Simulation summary

MS2 predicts that PbSn₄Se₅ [I4/m] (remark: doubtful: it includes the strain energy of another functional's geometry) has a formation energy per atom of -0.4 eV atom⁻¹.
SOGGA predicts that ordered CuIn₀.₅Ga₀.₅Se₂ [I-4] has a G_VRH of 10.70 GPa, an aggregate Young's modulus Y (VRH) of 28.18 GPa, an elastic tensor component C11 of 45.45 GPa, an elastic tensor component C12 of 37.44 GPa and an elastic tensor component C13 of 12.00 GPa.
DFT-r2SCAN predicts that Ir₇V [P-6m2] has a ρ of 20.66 g/cc, a mean NN distance of 2.685 Å, an a-axis length of 5.456 Å, a c-axis lattice parameter of 4.354 Å and an average distance from the Ir site to its 12 nearest neighbors of 2.707 Å.
DFT-r2SCAN predicts that PdIr₅ [P4/mmm] (constrained to the Pt₅Pd lattice) has a K0 of 234 GPa.
DFT-HSE06 gives Pb₇Se₃Te₄ [R-3m] (ordered R-3m structure with 14% unlike-atom pairs) a calculated Eg of 0.9 eV.
DFT-PBEsol predicts that NiFe₂ [P-3m1] (-1% isotropic strain within the (11-20) plane) (remark: doubtful) has a spin polarization near EF of -40.45 %.
PBEsol+DMFT predicts that PdPtCo₆ [P4/mmm] (+1.2% uniaxial deformation along [110]) has a largest long-lived d-shell local moment in the paramagnetic state of 1.206 μ_B, a highest instantaneous on-site magnetic moment of the d electrons of 1.752 μ_B and a mass enhancement factor of 2.824.
DFT-PBEsol gives antiperovskite Ca3SnO [Pm-3m] (-1.5% uniaxial strain along [111]) a cell volume per atom of 22 A^3/atom. Experimentally, unstrained Ca3SnO (Pm-3m) has a volume of 22.59 Å³/atom (diffraction).